Computed values

formula  symmetry  experimental value  method  volume per atom [Å^3/atom]
Th3Pd3Hg  R-3  -  GGA-PBE  24.2
AlPCl$_{8}$  F-43m  -  r2SCAN+D4  28.8
LaNiGe  P63/mmc  -  r2SCAN meta-GGA  21.2
Y$_{3}$Ni$_{3}$Ga  Cmcm  -  r2SCAN+rVV10  18.7
NaLiBr$_{2}$  Pmn2$_{1}$  -  r2SCAN meta-GGA  28.1
hexagonal BaYTe2  P63/mmc  -  r2SCAN meta-GGA  35.3
Pt$_{2}$In$_{3}$Ga  P4$_{2}$/mcm  -  r2SCAN+rVV10  20.5
LiYPtGe  F-43m  -  r2SCAN meta-GGA  16.9
LiTiPdTl  F-43m  -  r2SCAN meta-GGA  16.2
Na$_{3}$Li$_{2}$Bi$_{4}$  I4/mmm  -  GGA-PBE  26.5
PtSiS  Pmn2$_{1}$  -  r2SCAN meta-GGA  16.8
Na$_{3}$Ba$_{2}$N  P-3m1  -  r2SCAN meta-GGA  37.2
Li$_{4}$CuCl$_{5}$  Cmmm  -  r2SCAN+rVV10  16.3
AcPdBi  P63mc  -  r2SCAN meta-GGA  28.8
LiTiCoSi  F-43m  -  r2SCAN+rVV10  11.5
Cs$_{3}$AlGe$_{2}$O$_{7}$  C2/c  volume 19.47 Å³/atom (diffraction)  r2SCAN+rVV10  19.2